Simulation summary

tetragonal Ti2Nb2CN3(110) surface (P4mm, tetragonal), 6.5 Å thick by r2SCAN+rVV10 => density of states within about 0.2 eV of the Fermi level 0.425 states/eV per atom
hexagonal TiTe2 (P63mc, hexagonal) by r²SCAN => density of states within about 0.2 eV of the Fermi level 0.433 states/eV per atom
full-Heusler TiMn2Al by WC (remark: doubtful) => density of states within about 0.2 eV of the Fermi level 0.578 states/eV per atom, mean Fermi velocity 1.700 10⁵ m/s, spin polarisation near the Fermi level -87.39 %, largest spin moment on one atom 1.812 μB
monoclinic V9W(010) surface (P21/m, monoclinic), 8.4 Å thick by HSE06 => density of states within about 0.2 eV of the Fermi level 0.881 states/eV per atom
Mg4CuO5 (I4/mmm), (110) surface, 8.4 Å film by r2SCAN+D4 => density of states within about 0.2 eV of the Fermi level 0.095 states/eV per atom, spin polarisation near the Fermi level -99.93 %, largest spin moment on one atom 0.754 μB
Co2SnGe (P21/c), (001) surface, 10.7 Å film by PBEsol => density of states within about 0.2 eV of the Fermi level 0.860 states/eV per atom, spin polarisation near the Fermi level -20.99 %, largest spin moment on one atom 1.076 μB
tetragonal RuNbO4(100) surface (P-421m, tetragonal), 9.6 Å thick by PBEsol => density of states within about 0.2 eV of the Fermi level 0.401 states/eV per atom
tetragonal UPTe (I4/mmm, tetragonal) by PBEsol => density of states within about 0.2 eV of the Fermi level 2.005 states/eV per atom, spin polarisation near the Fermi level 72.38 %, largest spin moment on one atom 1.322 μB; vs experiment: ordered moment 1.44 μB (for U, 4.2 K, neutron powder diffraction)
rhombohedral Ni3AgAl4 (R3m, rhombohedral) by r²SCAN => density of states within about 0.2 eV of the Fermi level 0.596 states/eV per atom, spin polarisation near the Fermi level -44.06 %, largest spin moment on one atom 0.849 μB
Ca2Pd2In3, (110)-oriented slab, thickness ≈ 8 Å, indices referred to the ordered cell, Sr substituted for the outermost Ca by HSE06 => density of states within about 0.2 eV of the Fermi level 0.410 states/eV per atom
Fe4IrAl5 (P4/mmm), (110) surface, 8.2 Å film by r²SCAN => density of states within about 0.2 eV of the Fermi level 0.468 states/eV per atom, spin polarisation near the Fermi level -29.23 %, largest spin moment on one atom 2.794 μB
gamma-CuTi-type TiAg by rMS-RPBEl (remark: doubtful) => density of states within about 0.2 eV of the Fermi level 0.484 states/eV per atom, mean Fermi velocity 2.747 10⁵ m/s
hexagonal La3AuAl3Si2(10-10) surface (P-62m, hexagonal), 18.7 Å thick by HISS => density of states within about 0.2 eV of the Fermi level 0.359 states/eV per atom
triclinic Pt2Cu13(010) surface (P-1, triclinic), 10.7 Å thick by rev-vdW-DF2 => density of states within about 0.2 eV of the Fermi level 0.374 states/eV per atom
tetragonal CrCuAl(101) surface (P4/nmm, tetragonal), 8.3 Å thick by HSE12s => density of states within about 0.2 eV of the Fermi level 0.371 states/eV per atom
orthorhombic La3GeS2 (Immm, orthorhombic) by HSE06 => density of states within about 0.2 eV of the Fermi level 0.269 states/eV per atom
orthorhombic Ca6AgGa5(100) surface (Cmmm, orthorhombic), 7.7 Å thick by PBEsol (remark: doubtful: the cells may differ in a second way, such as a distortion that only some of them made, so their differences needn't come from the stated change) => density of states within about 0.2 eV of the Fermi level 0.673 states/eV per atom
TiMnGaC (P63mc), (10-10) surface, 7.7 Å film by PBEsol => density of states within about 0.2 eV of the Fermi level 0.709 states/eV per atom, spin polarisation near the Fermi level -16.32 %, largest spin moment on one atom 2.332 μB
HfTiS2Se2 (Pm), sheet, 2 layers by rev-vdW-DF2 => density of states within about 0.2 eV of the Fermi level 0.116 states/eV per atom
hexagonal La2PdAgGe2(11-20) surface (P-6m2, hexagonal), 6.6 Å thick by PBEsol => density of states within about 0.2 eV of the Fermi level 0.850 states/eV per atom
TiRh8, (110)-oriented slab, film thickness ~11 Å, {100}-oriented with respect to the parent cubic axes, Pd in place of the outermost Rh by vdW-DF2 => density of states within about 0.2 eV of the Fermi level 1.073 states/eV per atom
tetragonal HfZr4C4(100) surface (I4/m, tetragonal), 11.1 Å thick by r2SCAN+SOC => density of states within about 0.2 eV of the Fermi level 0.259 states/eV per atom
Ti3PdNi2 (P4/mmm), (101) surface, 10.8 Å film by HSE06 => density of states within about 0.2 eV of the Fermi level 0.582 states/eV per atom
Ta5Mo2, (0001)-oriented slab, film thickness ~13 Å, {111}-oriented with respect to the parent cubic axes, V in place of the outermost Ta by PBEsol => density of states within about 0.2 eV of the Fermi level 0.976 states/eV per atom, spin polarisation near the Fermi level 11.71 %, largest spin moment on one atom 1.421 μB